GGA-PBEsol gives a freestanding sheet of platinum molybdenum telluride PtMoTe4 a net moment of 0.00 μB per atom.

PBE+U predicts that monoclinic silver vanadium cobalt oxide Ag4V3CoO8 (C2/m) has a net moment of 0.50 μB per atom.

When MnAu4 (I4/m) is measured, the net moment is 0.82 μB/atom (at 4 K, by SQUID magnetometry, on a polycrystal). GGA-PBEsol gives MnAu4 (I4/m) a net moment of 0.84 μB per atom.

GGA-PBE predicts that tetragonal intermetallic TaMoIn6 (P4/mmm) has a net moment of 0.12 μB per atom.

GGA-PBEsol gives tetragonal praseodymium cuprate (I4/mmm) (strained +2.4% in shear between [100] and [001]) a net moment of 0.50 μB per atom.

GGA-PBEsol predicts that tetragonal strontium ruthenium niobium oxide Sr2RuNbO6 (I4/m) ((001)-plane biaxial strain: -1.5%) has a net moment of 0.10 μB per atom.

When Cr3Te4 (monoclinic, C2/m) is measured, the saturation moment per atom is 0.986 μB. optB88-vdW gives monoclinic chromium telluride Cr3Te4 (C2/m) (FM) a net moment of 1.38 μB per atom.

r2SCAN meta-GGA predicts that orthorhombic potassium sodium manganese fluoride KNaMnF4 (Amm2) has a net moment of 0.00 μB per atom.

GGA-PBE gives monoclinic hafnium chromium nitride Hf3CrN4 (C2/m) (at the lattice parameters of Ti3CrN4) a net moment of 0.11 μB per atom.

optB88-vdW gives monoclinic intermetallic Fe4CoPt2Ni (Cm) ((001)-plane biaxial strain: -2.25%) a net moment of 1.64 μB per atom.

GGA-PBEsol gives cubic cobalt palladium germanide Co2PdGe (Fm-3m) a net moment of 0.62 μB per atom.

GGA-PBEsol gives monoclinic intermetallic Mn3Fe4Co (C2/m) (+1% [100] uniaxial strain) a net moment of 1.70 μB per atom.